{"compound": "KMnS₂", "space_group": "No. 15", "method": "PBE", "theoretical bandgap energy [eV]": 0.19}
{"compound": "rock-salt TiC", "space_group": "Fm-3m", "system": "(110) surface, 19.9 Å film", "method": "vdW-DF", "theoretical bandgap energy [eV]": 0.00}
{"compound": "CoAl", "system": "(110) film, about 8 Å thick, with Ti for the outermost Al", "method": "RPBE", "theoretical bandgap energy [eV]": 0.00}
{"compound": "ordered MoS₀.₅Se₁.₅", "space_group": "No. 11", "system": "sheet, 2 layers", "method": "HSE06@PBE", "theoretical bandgap energy [eV]": 1.68}
{"compound": "CaO₆SrTi₂", "space_group": "No. 121", "method": "WC", "theoretical bandgap energy [eV]": 2.21}
{"compound": "AlGa₂InP₄", "space_group": "No. 8", "system": "(010) surface plane, 5.9 Å film", "method": "PBEsol", "theoretical bandgap energy [eV]": 1.09}
{"compound": "AgCs₂I₆Sb", "space_group": "No. 123", "method": "WC", "theoretical bandgap energy [eV]": 0.00}
{"compound": "InGaAl2P4", "space_group": "P3m1", "system": "(11-20) surface, 5.9 Å film", "method": "PBE", "theoretical bandgap energy [eV]": 1.18}
{"compound": "TaWO4", "space_group": "Cmmm", "system": "(100) surface, 10.5 Å film", "method": "PBEsol", "theoretical bandgap energy [eV]": 0.00}
{"compound": "C14 Os₂Y", "space_group": "No. 194", "method": "PBEsol", "theoretical bandgap energy [eV]": 0.00, "experiment": "band gap 0 eV (C14, a metal, no gap)"}
{"compound": "rock-salt SeSr", "space_group": "No. 225", "system": "(110) surface plane, 13.2 Å film", "method": "LAK", "theoretical bandgap energy [eV]": 2.39, "experiment": "bulk SeSr (NaCl type, Fm-3m): band gap 3.81 eV (single crystal, 2 K, indirect, X conduction band to Gamma valence band)"}
{"compound": "F₄KY", "system": "(11-20) film, about 8 Å thick (on the ordered crystal's own axes), with Na for the outermost K", "method": "r²SCAN", "theoretical bandgap energy [eV]": 7.29}
{"compound": "CaF2", "space_group": "Pnma", "system": "(001) surface, 7.0 Å film", "method": "PBE0@PBE", "theoretical bandgap energy [eV]": 9.56, "experiment": "bulk CaF2 (Fm-3m): band gap 11.92 eV"}
{"compound": "hexagonal O₂SY₂", "system": "(112̄0) surface plane, 7.6 Å film", "method": "HSE06@PBE", "theoretical bandgap energy [eV]": 3.73, "experiment": "bulk O2SY2 (P-3m1): band gap 4.6 eV"}
{"compound": "CuPt-ordered Ga2PAs", "space_group": "R3m", "method": "HSE06@PBE", "theoretical bandgap energy [eV]": 1.83, "experiment": "Ga2PAs (alloy, F-43m): band gap 2.0 eV (300 K)"}
{"compound": "GeHf₂O₈Sn", "space_group": "No. 3", "method": "PBEsol", "theoretical bandgap energy [eV]": 3.03}
{"compound": "SrCdBr4", "system": "sheet", "method": "HSE06", "theoretical bandgap energy [eV]": 4.40}
{"compound": "O₅TaV", "space_group": "No. 11", "system": "(010) surface plane, 5.6 Å film", "method": "HSEsol", "theoretical bandgap energy [eV]": 3.56}
{"compound": "Li₃SeTe₂Tl", "space_group": "No. 123", "method": "r²SCAN", "theoretical bandgap energy [eV]": 0.00}
{"compound": "AlGaP₃Tl", "space_group": "No. 44", "system": "(010) surface plane, 4.0 Å film", "method": "HSE06@PBE", "theoretical bandgap energy [eV]": 2.08}
{"compound": "CuTe", "space_group": "No. 225", "system": "(110) surface plane, 9.5 Å film", "method": "r²SCAN", "theoretical bandgap energy [eV]": 0.00}
{"compound": "AsIIr", "space_group": "No. 156", "system": "sheet, 4 layers", "method": "optB88-vdW", "theoretical bandgap energy [eV]": 0.00}
{"compound": "orthorhombic NiO₃Y perovskite", "method": "HSE06", "theoretical bandgap energy [eV]": 0.00}
{"compound": "Ge₂SSe₃Sn₂", "space_group": "No. 6", "method": "PBE", "theoretical bandgap energy [eV]": 0.58}